DFT results

Within PBEsol, WZ InAs is found to have a volume per atom of 28.2 Å^3/atom. Experiment gives InAs (F-43m) a volume of 27.79 Å³/atom (diffraction). BaSb2 (space group P21/m) (+2.4% [001] uniaxial strain) was studied in PET-MAD-S 1.6 (machine-learned potential) (remark: doubtful: it relaxed to a cell whose proportions differ from the given one's by over 8%), where its volume per atom equals 36.6 Å^3/atom. IrPd5GeSi2 (space group Amm2) (biaxially strained by +1.5% in the (010) plane) was studied in PBE, where its volume per atom equals 15.1 Å^3/atom. α-Ta (under 5 GPa pressure) was studied in r2SCAN, where its volume per atom equals 17.7 Å^3/atom. Experiment gives Ta (Im-3m) at ambient pressure a volume of 18.01 Å³/atom (diffraction). AlZnScO4 (space group R3m) (biaxially strained by -2% in the (0001) plane) was studied in PET-MAD-S 1.6 (machine-learned potential), where its volume per atom equals 10.5 Å^3/atom. Within PBE, WZrC2 (space group R-3m) is found to have a volume per atom of 11.6 Å^3/atom. Mo5B2Si (T2) was studied in r2SCAN, where its volume per atom equals 12.6 Å^3/atom. As measured, it has a volume of 12.47 Å³/atom (diffraction). AlInO3 (space group R3m) (biaxially strained by -0.75% in the (10-10) plane) was studied in MACE-MPA-0 (machine-learned potential), where its volume per atom equals 11.1 Å^3/atom. V2O5 (space group Pbam) was studied in PET-OMat-S (machine-learned potential), where its volume per atom equals 15.0 Å^3/atom. Experiment gives V2O5 (Pmmn) a volume of 12.65 Å³/atom (diffraction). Within MACE-MPA-0 (machine-learned potential), NiTiSi4 (space group P2/c) (under 10 GPa pressure) is found to have a volume per atom of 12.2 Å^3/atom. TiLiO2 (space group I41/amd) was studied in PBE, where its volume per atom equals 8.8 Å^3/atom. Within PBE, CdPb3S4 (space group Pmmm) (biaxially strained by -1% in the (001) plane) is found to have a volume per atom of 25.1 Å^3/atom. Within MACE-MPA-0 (machine-learned potential), HfSiC2 (space group P3m1) (25% unlike-species pairs, P3m1 ordering) is found to have a volume per atom of 13.3 Å^3/atom. full-Heusler GaMnCo2 was studied in r2SCAN, where its volume per atom equals 11.4 Å^3/atom. Within LDA, 1T-PtSe2 is found to have a volume per atom of 19.2 Å^3/atom. As measured, PtSe2 (P-3m1) has a volume of 20.18 Å³/atom (diffraction). Nb2CN (space group R-3m) was studied in PBEsol, where its volume per atom equals 11.0 Å^3/atom. AlN (biaxially strained by +1.5% in the (0001) plane) was studied in MEAM (force field), where its volume per atom equals 10.6 Å^3/atom. Experimentally, unstrained AlN (P63mc) has a volume of 10.43 Å³/atom (diffraction). Within r2SCAN, Al2PtCo (space group Fm-3m) is found to have a volume per atom of 13.1 Å^3/atom. rock-salt AgCl was studied in r2SCAN, where its volume per atom equals 21.3 Å^3/atom. When AgCl (Fm-3m) is measured, the volume is 21.33 Å³/atom (diffraction). Within PBE, CuGaRbN2 (space group P-4m2) is found to have a volume per atom of 18.3 Å^3/atom. Within PBEsol+D3, beta-InSe is found to have a volume per atom of 29.0 Å^3/atom. ordered ZnS0.5Se0.5 (space group P3m1) (biaxially strained by -1.5% in the (0001) plane) was studied in Stillinger-Weber (force field), where its volume per atom equals 21.0 Å^3/atom. ordered V3Sn0.5Ge0.5 (space group Pm-3) (biaxially strained by +3% in the (001) plane) was studied in SevenNet-0 (machine-learned potential), where its volume per atom equals 14.8 Å^3/atom. InZnScO4 (space group R3m) (biaxially strained by -1% in the (0001) plane) was studied in MACE-MPA-0+D3(BJ) (machine-learned potential), where its volume per atom equals 12.7 Å^3/atom. brizziite (NaSbO3) (biaxially strained by -1% in the (0001) plane) was studied in LDA, where its volume per atom equals 12.6 Å^3/atom. As measured, unstrained NaSbO3 (R-3) has a volume of 12.92 Å³/atom (diffraction). Within WC, HfZrMo4N6 (space group P3m1) is found to have a volume per atom of 10.5 Å^3/atom. GeSi5 (space group P3m1) was studied in PBE, where its volume per atom equals 20.9 Å^3/atom. Within PBEsol, SnS2 (space group Fd-3m) (biaxially strained by -0.5% in the (001) plane) is found to have a volume per atom of 23.9 Å^3/atom. Within PBEsol, Sr2H2ClBr (space group P4mm) (+0.8% [100] uniaxial strain) is found to have a volume per atom of 20.0 Å^3/atom. Ti2Sn3O10 (space group P42/mnm) was studied in r2SCAN, where its volume per atom equals 11.4 Å^3/atom. Within PBEsol, MoGeNi (space group I4mm) is found to have a volume per atom of 13.2 Å^3/atom. Y4AsO4Cl (space group P2/m) (+0.5% [010] uniaxial strain) was studied in PBE, where its volume per atom equals 17.4 Å^3/atom.